Simulation summary

Task: estimate the PBEsol result for the cadmium tin selenide CdSn₅Se₆ (space group #12).
Answer: average volume per atom 25.8 Å³/atom

Task: estimate the r2SCAN result for the strontium nitride SrN (space group #12).
Answer: average volume per atom 21.5 Å³/atom

Q: What does SevenNet-l3i5 (machine-learned potential) give for Ga₄AlN₂P₃ (space group #8)?
A: The average volume per atom is 17.1 Å³/atom.

As measured, BaYAgTe3 (Cmcm) has a volume of 31.42 Å³/atom (diffraction).
Task: estimate the rMS-RPBEl result for the barium yttrium silver telluride BaYAgTe₃ (space group #63).
Answer: average volume per atom 33.3 Å³/atom

Q: What does LDA give for AsSeBr (space group #11)?
A: The average volume per atom is 25.0 Å³/atom.

Task: estimate the r2SCAN result for Al3PAs2 (space group Cmc21).
Answer: average volume per atom 22.0 Å³/atom

Task: estimate the PBEsol result for GaAl₃Sb₂As₂ (space group #38).
Answer: average volume per atom 25.8 Å³/atom

Task: estimate the PET-OMAD-S (machine-learned potential) result for the copper aluminum gallium sulfide Cu₂AlGaS₄ (space group #5).
Answer: average volume per atom 18.2 Å³/atom